Simulation summary

compound	space group	case	experimental value	method	result
orthorhombic Cs2MnAs2	Cmcm	-	-	DFT-PBE	unit cell dimension a 7.352 angstrom; cell parameter along the b axis 16.41 angstrom; unit-cell edge length c 5.843 angstrom
trigonal ZrTa3Nb4N8	P3m1	pressure: 6 GPa	-	DFT-r2SCAN	unit cell dimension a 2.967 angstrom; unit-cell edge length c 22.27 angstrom; mass density 10.93 g/cm^3; mean nearest-neighbour distance 2.195 angstrom; minimum first-shell distance around Nb 2.165 angstrom; distance from Nb to its farthest first-shell neighbor 2.218 angstrom
orthorhombic Ga4PAs3	Amm2	+1.2% [100] uniaxial strain	-	DFT-PBE	unit cell dimension a 4.069 angstrom; cell parameter along the b axis 8.041 angstrom; unit-cell edge length c 11.31 angstrom; mass density 4.798 g/cm^3; mean nearest-neighbour distance 2.442 angstrom; minimum first-shell distance around P 2.411 angstrom
orthorhombic Ga3Al3P4As2	Pmm2	-	-	DFT-r2SCAN	unit cell dimension a 3.913 angstrom; cell parameter along the b axis 3.913 angstrom; unit-cell edge length c 16.58 angstrom; mass density 3.689 g/cm^3; mean nearest-neighbour distance 2.385 angstrom
monoclinic SiO2	Cc	-	a = 18.49, b = 4.991 Å (single crystal, single-crystal X-ray diffraction, on the paper's own axes), density 2.27 g/cm³ (low tridymite (monoclinic), 293 K)	DFT-PBEsol	unit cell dimension a 5.085 angstrom; cell parameter along the b axis 8.733 angstrom; unit-cell edge length c 8.385 angstrom; mass density 2.145 g/cm^3; mean nearest-neighbour distance 1.616 angstrom; conventional unit cell angle β 91.53 °
orthorhombic Cd3Zn3S5Se	Pmm2	pressure: 12 GPa	-	DFT-PBEsol	unit cell dimension a 3.554 angstrom; cell parameter along the b axis 5.110 angstrom; unit-cell edge length c 10.81 angstrom; mass density 6.537 g/cm^3; mean nearest-neighbour distance 2.469 angstrom; minimum first-shell distance around Se 2.555 angstrom
monoclinic CoIr2NiSi4	Pm	biaxial ε_∥ = -1.5%, (001) plane	-	DFT-PBE	unit cell dimension a 5.226 angstrom; cell parameter along the b axis 3.274 angstrom; unit-cell edge length c 6.169 angstrom; mass density 9.665 g/cm^3; mean nearest-neighbour distance 2.343 angstrom; minimum first-shell distance around Si 2.304 angstrom
CaCN2	R-3m	-	a = 3.68, c = 14.88 Å (F5_1 type), density 2.29 g/cm³ (hexagonal, 298 K)	DFT-PBE	unit cell dimension a 3.722 angstrom; unit-cell edge length c 14.87 angstrom; mass density 2.237 g/cm^3; mean nearest-neighbour distance 1.548 angstrom
Co4NiSi10	Immm	-0.8% biaxial strain in the (001) plane	-	DFT-r2SCAN	unit cell dimension a 3.731 angstrom; cell parameter along the b axis 5.273 angstrom; unit-cell edge length c 18.95 angstrom; mass density 5.124 g/cm^3; mean nearest-neighbour distance 2.285 angstrom; minimum first-shell distance around Co 2.279 angstrom
tetragonal Pb2AlTaO6	P4/mmm	biaxial ε_∥ = -1%, (001) plane	-	DFT-PBE	unit cell dimension a 3.947 angstrom; unit-cell edge length c 7.976 angstrom; mass density 9.601 g/cm^3; mean nearest-neighbour distance 2.103 angstrom; minimum first-shell distance around Pb 2.619 angstrom; distance from Pb to its farthest first-shell neighbor 3.005 angstrom
telluronevskite (Bi3TeSe2)	-	-	a = 4.264, c = 23.25 Å (telluronevskite)	PBE+D3(BJ)	unit cell dimension a 4.298 angstrom; unit-cell edge length c 22.92 angstrom; mass density 8.266 g/cm^3; mean nearest-neighbour distance 2.973 angstrom
TaNbCo3Cu3	P-6m2	+2.4% biaxial strain in the (11-20) plane	-	DFT-r2SCAN	unit cell dimension a 5.276 angstrom; unit-cell edge length c 4.303 angstrom; mass density 10.51 g/cm^3; mean nearest-neighbour distance 2.502 angstrom; minimum first-shell distance around Co 2.468 angstrom; distance from Co to its farthest first-shell neighbor 2.738 angstrom
ZrTi2	P6/mmm	+1.5% biaxial strain in the (0001) plane	-	DFT-PBEsol	unit cell dimension a 4.724 angstrom; unit-cell edge length c 2.944 angstrom; mass density 5.457 g/cm^3; mean nearest-neighbour distance 2.800 angstrom; minimum first-shell distance around Ti 2.727 angstrom; distance from Ti to its farthest first-shell neighbor 3.099 angstrom
YFeCo3C	P6/mmm	-	-	DFT-PBE	unit cell dimension a 5.046 angstrom; unit-cell edge length c 6.631 angstrom
trigonal MnFeNi	P3m1	-	-	DFT-PBEsol	unit cell dimension a 2.428 angstrom; unit-cell edge length c 5.978 angstrom; mass density 9.221 g/cm^3; mean nearest-neighbour distance 2.368 angstrom
orthorhombic HfSiO4	Fmmm	-	HfSiO4 (hafnon, zircon type, I41/amd): density 7 g/cm³	DFT-PBEsol	unit cell dimension a 5.567 angstrom; cell parameter along the b axis 13.53 angstrom; unit-cell edge length c 14.96 angstrom; mass density 3.190 g/cm^3; mean nearest-neighbour distance 1.721 angstrom; minimum first-shell distance around Hf 1.904 angstrom
Ti3NiO6	R3	-	-	DFT-PBE	unit cell dimension a 5.053 angstrom; unit-cell edge length c 14.16 angstrom; mass density 4.744 g/cm^3; mean nearest-neighbour distance 1.942 angstrom
trigonal AlInN2	P3m1	-	-	DFT-PBEsol	unit cell dimension a 3.223 angstrom; unit-cell edge length c 16.08 angstrom; mass density 5.848 g/cm^3; mean nearest-neighbour distance 1.987 angstrom
L21 TmCu2In	-	-	a = 6.539 Å (MnCu2Al type)	DFT-PBEsol	unit cell dimension a 6.528 angstrom; mass density 9.810 g/cm^3; mean nearest-neighbour distance 2.827 angstrom
57R-SiC	-	-	a = 3.08, c = 129 Å (51R); SiC (phase not stated): density 3.18 g/cm³ (ceramic, sintered)	DFT-PBEsol	unit cell dimension a 3.081 angstrom; unit-cell edge length c 143.6 angstrom; mass density 3.216 g/cm^3; mean nearest-neighbour distance 1.886 angstrom; shortest interatomic distance involving Si 1.885 angstrom
Cd8SSe4Te3	P3m1	+1% biaxial strain in the (0001) plane	-	DFT-PBE	unit cell dimension a 4.517 angstrom; unit-cell edge length c 29.00 angstrom; mass density 5.281 g/cm^3; mean nearest-neighbour distance 2.714 angstrom; minimum first-shell distance around Cd 2.571 angstrom; distance from Cd to its farthest first-shell neighbor 2.871 angstrom
demicheleite-(Cl) (BiSCl)	-	-4.5% [010] uniaxial strain	BiSCl (Pnma): a = 7.75, b = 3.994, c = 9.976 Å (powder X-ray diffraction, on the paper's own axes); unstrained BiSCl (Pnma): density 6.04 g/cm³ (298 K, X-ray)	PBE+D3(BJ)	unit cell dimension a 7.824 angstrom; cell parameter along the b axis 3.808 angstrom; unit-cell edge length c 9.999 angstrom; mass density 6.165 g/cm^3; mean nearest-neighbour distance 2.742 angstrom; minimum first-shell distance around Bi 2.650 angstrom
tetragonal Pb4SeSTe2	P4/mmm	-	-	DFT-r2SCAN	unit cell dimension a 6.329 angstrom; unit-cell edge length c 6.335 angstrom; mass density 7.819 g/cm^3; mean nearest-neighbour distance 3.165 angstrom; minimum first-shell distance around S 3.165 angstrom; distance from S to its farthest first-shell neighbor 3.168 angstrom
monoclinic Fe2GaAs	P2_1	biaxial ε_∥ = -2%, (001) plane	-	DFT (LDA)	unit cell dimension a 4.450 angstrom; cell parameter along the b axis 4.449 angstrom; unit-cell edge length c 4.686 angstrom; mass density 9.185 g/cm^3; mean nearest-neighbour distance 2.291 angstrom; minimum first-shell distance around Ga 2.319 angstrom
orthorhombic ZrTiO4	Pmma	-	ZrTiO4 (orthorhombic, Pbcn): density 5.15 g/cm³ (theoretical density from unit cell)	DFT-PBEsol	unit cell dimension a 3.893 angstrom; cell parameter along the b axis 3.879 angstrom; unit-cell edge length c 10.15 angstrom; mass density 4.401 g/cm^3; mean nearest-neighbour distance 1.982 angstrom; minimum first-shell distance around Zr 2.022 angstrom
monoclinic Al2B4N5As	Cm	-	-	r2SCAN+rVV10	unit cell dimension a 14.51 angstrom; cell parameter along the b axis 2.597 angstrom; unit-cell edge length c 8.564 angstrom; mass density 2.693 g/cm^3; mean nearest-neighbour distance 1.556 angstrom; conventional unit cell angle β 112.3 °
beta-SnSe	-	-	SnSe (orthorhombic distorted rock salt, Pnma): density 6.18 g/cm³ (300 K)	rev-vdW-DF2	unit cell dimension a 4.263 angstrom; cell parameter along the b axis 11.76 angstrom; unit-cell edge length c 4.273 angstrom; mass density 6.132 g/cm^3; mean nearest-neighbour distance 2.741 angstrom
monoclinic Mg2ZnO3	C2/m	biaxial ε_∥ = -2%, (010) plane	-	DFT-PBE	unit cell dimension a 5.140 angstrom; cell parameter along the b axis 9.189 angstrom; unit-cell edge length c 5.131 angstrom; mass density 4.712 g/cm^3; mean nearest-neighbour distance 2.088 angstrom; minimum first-shell distance around Zn 2.124 angstrom
trigonal Pt3S2Se4	P-3m1	-	-	PBE+D3(BJ)	unit cell dimension a 3.705 angstrom; unit-cell edge length c 14.34 angstrom; mass density 9.405 g/cm^3; mean nearest-neighbour distance 2.476 angstrom; minimum first-shell distance around Pt 2.437 angstrom; distance from Pt to its farthest first-shell neighbor 2.512 angstrom
monoclinic Zn2InAl3O8	Cm	+2% [100] uniaxial strain	-	DFT-PBE	unit cell dimension a 17.61 angstrom; cell parameter along the b axis 3.166 angstrom; unit-cell edge length c 5.516 angstrom; mass density 4.943 g/cm^3; mean nearest-neighbour distance 1.937 angstrom; minimum first-shell distance around O 1.819 angstrom
rhombohedral Co2Ni3Si10	R-3m	+1.5% [0001] uniaxial strain	-	DFT-PBEsol	unit cell dimension a 3.761 angstrom; unit-cell edge length c 47.00 angstrom; mass density 4.975 g/cm^3; mean nearest-neighbour distance 2.297 angstrom; minimum first-shell distance around Ni 2.306 angstrom; distance from Ni to its farthest first-shell neighbor 2.396 angstrom
orthorhombic DyCo3O6	Cmmm	-	-	PBE+U	unit cell dimension a 6.842 angstrom; cell parameter along the b axis 9.854 angstrom; unit-cell edge length c 3.321 angstrom